## In2Ga2PSb3 (P3m1), +1.6% uniaxial strain along [0001], other dimensions held
r2SCAN results
total energy per atom referenced to zero strain: 2.648 meV/atom
uniaxial stress (tension positive): 1.759 GPa

## AlIn2AsSb2 (P3m1)
LC-ωPBE results
computed band gap: 4.61 eV

## LiNaH2 (P4/mmm)
LDA results
V/N: 10.5 Å³/atom

## zincite (zinc monoxide), -1.2% biaxial strain in the (10-10) plane
r²SCAN+D4 results
total energy per atom referenced to zero strain: 1.942 meV/atom
avg. in-plane stress (+ = tension): -2.099 GPa

## Ge3C (P3m1), -0.8% biaxial strain in the (10-10) plane
r2SCAN results
V/N: 16.9 Å³/atom

## 1T-palladium diselenide (P-3m1), -1% uniaxial strain along [0001]
r2SCAN results
DOS near EF (about ±0.2 eV): 0.379 states/eV per atom
average Fermi velocity: 5.084 10⁵ m/s
total energy per atom referenced to zero strain: 0.190 meV/atom
uniaxial stress (tension positive): -0.320 GPa

## PtSnHfSe6 (R3), +2.4% biaxial strain in the (0001) plane
vdW-DF3-opt2 results
V/N: 24.9 Å³/atom

## Al2GaInN4 (Amm2), -1% biaxial strain in the (001) plane
r²SCANh results
computed band gap: 2.84 eV

## CaSrSb4 (P-1), +1% biaxial strain in the (001) plane
r2SCAN results
lattice parameter along the a axis: 6.526 Å
lattice parameter b: 6.543 Å
c lattice constant: 9.239 Å
density: 5.412 g cm⁻³
avg. NN distance rNN: 3.059 Å
shortest Ca–neighbor distance in the first coordination shell: 3.327 Å

## SnCo2Sc (Fm-3m), at 20 GPa
r2SCAN results
DOS near EF (about ±0.2 eV): 0.308 states/eV per atom
average Fermi velocity: 4.999 10⁵ m/s
spin polarization around the Fermi energy: 72.19 %
maximum local spin moment: 0.761 μB
experimental value: SnCo2Sc (Fm-3m) at ambient pressure: ordered moment 0.55 μB (for Co, magnetization at 5 K)

## AgMgCsS2 (Cmme), -1.5% biaxial strain in the (010) plane
LDA results
remark: doubtful: the result may owe much to the strain of another method's geometry
computed minimum direct band gap: 2.202 eV

## lanthanum orthotantalate (I4_1/a), +2.4% biaxial strain in the (001) plane
SCAN+rVV10 results
computed minimum direct band gap: 5.220 eV